[DFT-r2SCAN] LiAgCr2S4 [No. 8]: magnetic moment per atom = 0.75 μB per atom
[DD-r2SCANH with spin-orbit coupling] LiSnF3 [No. 160]: computed VBM–CBM gap = 6.47 eV
[r2SCAN+U] Cr3V2O10 [No. 1]: computed smallest direct gap = 0.12 eV
[DFT-PBEsol] TbS2 [P21/c] (remark: 4f moments left out): magnetic moment per atom = 0.00 μB per atom
[DFT-HSE06] TlY2AsSe2 [No. 166]: computed smallest direct gap = 1.89 eV
[DFT-r2SCAN] LiScPd2 [No. 225]: ρ = 6.99 g/cm³, signed distance to the hull of all other phases (positive above) = 26 meV/atom, atomisation energy per atom = 4.17 eV per atom, density of states at the Fermi level = 0.45 per eV per atom
[DFT-r2SCAN] SnNF [P4/nmm]: volume per atom = 13.2 Å³ per atom
[r2SCAN+D4] TaI2Cl3 [No. 59]: ΔEf = -1.16 eV per atom
[DFT-r2SCAN] RhCd2 [No. 123]: magnetic moment per atom = 0.00 μB per atom
[DD-r2SCANH with spin-orbit coupling] CsLuO2 [P63/mmc]: computed VBM–CBM gap = 5.08 eV
[DFT-PBE] TmPt2Al [No. 225] (remark: 4f moments left out): magnetic moment per atom = 0.00 μB per atom
[DFT-PBE] Cs3Mo2Cl9 [No. 160]: volume per atom = 31.7 Å³ per atom; vs measured: Cs3Mo2Cl9 (P63/mmc): volume 29.37 Å³/atom (diffraction)
[r2SCAN+U] CoF3 [Pnma]: maximum altermagnetic spin splitting = 0.11 eV, mean altermagnetic spin-splitting energy ⟨ΔE⟩ = 0.010 eV, energy gain of the most stable altermagnetic configuration over the lowest non-altermagnetic one = 16.9 meV per magnetic atom
[r2SCAN+rVV10] SrPdF4 [No. 140]: computed smallest direct gap = 1.68 eV
[DFT-PBE] strontium sulphate [No. 63]: ρ = 3.36 g/cm³, atomisation energy per atom = 5.08 eV per atom; vs measured: SrSO4 (celestite, Pnma): density 3.97 g/cm³ (given as specific gravity)
[DFT-r2SCAN] LaCeOs4 [No. 166]: magnetic moment per atom = 0.00 μB per atom
[r2SCAN+rVV10] Cs5V2Sb2As2 [No. 12]: computed VBM–CBM gap = 0.00 eV
[DFT-r2SCAN] Co3Ni2Pt [No. 12]: largest atom-resolved magnetic moment = 2.03 Bohr magnetons, saturation magnetisation μ_0M_s = 1.25 T, absolute value of the spin polarization at EF = 70 %, energy of the lowest non-ferromagnetic order relative to the ferromagnetic state = 106 meV per magnetic atom
[DFT-r2SCAN] YPtGe [No. 187]: magnetic moment per atom = 0.00 μB per atom
[DD-r2SCANH] KBO2 [R-3c]: energy by which the lowest direct gap exceeds the band gap with the DD-r2SCANH functional = 0.00 eV
[DFT-PBE] Nb2Ni6B7 [No. 147]: ρ = 7.30 g/cm³, signed distance to the hull of all other phases (positive above) = 88 meV/atom, atomisation energy per atom = 6.14 eV per atom, density of states at the Fermi level = 0.58 per eV per atom
[DFT-r2SCAN] Lu3Pt5Sn2 [No. 194]: computed VBM–CBM gap = 0.00 eV
[DFT-r2SCAN] Li2BeAlH6 [No. 147]: ΔEf = -0.12 eV per atom
[DFT-r2SCAN] Cs3CoS3 [No. 63]: ρ = 3.42 g/cm³, signed distance to the hull of all other phases (positive above) = 37 meV/atom, atomisation energy per atom = 3.27 eV per atom
[DFT-r2SCAN] CsBH4S4 [No. 9]: ρ = 1.98 g/cm³, atomisation energy per atom = 3.34 eV per atom
[r2SCAN+rVV10] Pb3(CO3)2F2 [No. 5] (remark: without LO-TO splitting): maximum zone-center phonon frequency (no LO-TO splitting) = 1469 cm-1
[r2SCAN+U] RbNiO2 [No. 46]: volume per atom = 16.2 Å³ per atom
[DFT-r2SCAN] CaY4Si3O13 [No. 173]: ΔEf = -3.58 eV per atom
[DFT-r2SCAN] Au4In3Sn5 [No. 4]: magnetic moment per atom = 0.00 μB per atom
[DFT-r2SCAN] CaMgCo2O6 [No. 15]: largest atom-resolved magnetic moment = 2.77 Bohr magnetons, saturation magnetisation μ_0M_s = 0.00 T, energy of the lowest non-ferromagnetic order relative to the ferromagnetic state = -333 meV per magnetic atom
[AMSET in r2SCAN with spin-orbit coupling] CsZnAs [No. 194], temperature: 300, carriers: electrons, doping: 19: μe (AMSET, 300 K) = 65 cm2/V·s, thermoelectric power from AMSET for 10¹⁹ electrons/cm³ at room temperature = -285 μV/K
[r2SCAN+rVV10] samarium mononitride [No. 225] (remark: 4f moments left out): magnetic moment per atom = 0.00 μB per atom; vs measured: net moment 0.0175 μB/atom (roughly, with spin and orbital parts nearly cancelling)